{"compound": "wurtzite InP", "space_group": "P63mc", "method": "GFN1-xTB (tight binding)", "mean atomic volume [Å3/atom]": 26.7, "measured": "InP (F-43m): volume 25.27 Å³/atom (diffraction)"}
{"compound": "ordered ZrBr₂.₅Cl₁.₅", "space_group": "P1, no. 1", "system": "-2.4% biaxial strain in the (010) plane", "method": "DFT-LDA", "mean atomic volume [Å3/atom]": 27.3}
{"compound": "CdMnSSe", "space_group": "R3m, no. 160", "system": "+2% biaxial strain in the (0001) plane", "method": "GGA-PBEsol", "mean atomic volume [Å3/atom]": 19.7}
{"compound": "K₂BiSbF₁₂", "space_group": "Cmmm, no. 65", "method": "PET-OMAD-S (machine-learned potential)", "mean atomic volume [Å3/atom]": 17.6}
{"compound": "ordered Na₀.₅Li₀.₅Ba₃N", "space_group": "P-6m2, no. 187", "method": "MACE-MPA-0 (machine-learned potential)", "mean atomic volume [Å3/atom]": 43.0}
{"compound": "In", "space_group": "Fm-3m", "method": "GGA-PBE", "mean atomic volume [Å3/atom]": 27.3, "measured": "In (I4/mmm): volume 25.49 Å³/atom (diffraction)"}
{"compound": "vacancy-ordered double perovskite cesium hexachlorotellurate", "method": "PET-MAD-S 1.6+D3(BJ) (machine-learned potential)", "mean atomic volume [Å3/atom]": 31.3, "measured": "volume 31.69 Å³/atom (diffraction)"}
{"compound": "calcium magnesium sulfide (CaMgS₂)", "space_group": "P4/mmm, no. 123", "method": "GGA-PBEsol", "mean atomic volume [Å3/atom]": 20.1}